Crystal	Space group	System	Functional	Remark	Result	observed
C5Nb2Ta2V	R3m	-	r2SCAN	-	density of electronic states g(E) within roughly 0.2 eV on either side of the Fermi level 0.376 states/eV per atom	-
As5Ga6P	C2	[100] axis strained uniaxially by +2%	LDA	doubtful: the gap is so narrow that the bands may be inverted	harmonic mean of the directional hole effective masses 0.049 m_0	-
Ge7Si2Sn3	Cm	-	LDA	-	calculated bandgap 0.0 eV	-
Cl6Cs2HgPb	P4/mmm	P4/mmm-ordered, unlike-pair fraction 33%	PBEsol	-	energy relative to the ordered Fm-3m structure 7.001 meV/atom	-
NiSeTl	C2/m	-	PBEsol	-	V/N 21 Å3/atom	-
AlAs3GaIn4N3	Cm	pressurized to 10 GPa	HSE06	-	calculated bandgap 0.0 eV	-
In2Pb7	P-31m	-	SevenNet-0 (machine-learned potential)	-	softest optical mode frequency at q = 0 (negative if unstable) 15.31 cm⁻¹	-
Ba3Nb2O9Sr	P-3m1	[11-20] axis strained uniaxially by +2.4%	PBEsol	-	V/N 16 Å3/atom	unstrained Ba3Nb2O9Sr (P63/mmc): volume = 16.33 Å³/atom (diffraction)
CuRuSr2Zn6	C2/m	+1% isotropic strain within the (001) plane	r2SCAN	-	V/N 21 Å3/atom	-
CoCu3Ni4	P4/mmm	using the CoPt3Ni4 cell parameters	r2SCAN	-	magnetization M 0.5 μ_B/atom	-
CaLu2O6Zr	R3	-	MACE-MPA-0+D3(BJ) (machine-learned potential)	-	ΔEf -3.7 eV atom⁻¹	-
ordered Hf1.5Ti0.5Ni3	Amm2	-	PBEsol+DMFT	-	largest screened d-shell local moment in the paramagnetic phase 0.115 μB; maximum equal-time d-shell moment 1.613 μB; quasiparticle mass renormalisation 1.199	-
N3V2W	P3	+1% isotropic strain within the (0001) plane	r2SCAN	-	a-axis length 5.038 angstrom; lattice parameter c 5.432 angstrom; crystallographic density Dx 9.115 g/cm3; average nearest-neighbor distance 1.983 angstrom; shortest bond length from V to its first coordination sphere 1.920 angstrom; largest V–ligand distance in the first coordination shell 2.080 angstrom	-
GeO2	Pbca	-	PBEsol	-	effective mass of electrons 0.23 m_0	-
Cs2PdF3Br	Amm2	-	SevenNet-0+D3(BJ) (machine-learned potential)	without LO-TO splitting	ω_max(Γ) 522 cm⁻¹	-
Fe6GaGe	P4/mmm	-	WC	-	calculated bandgap 0.0 eV	-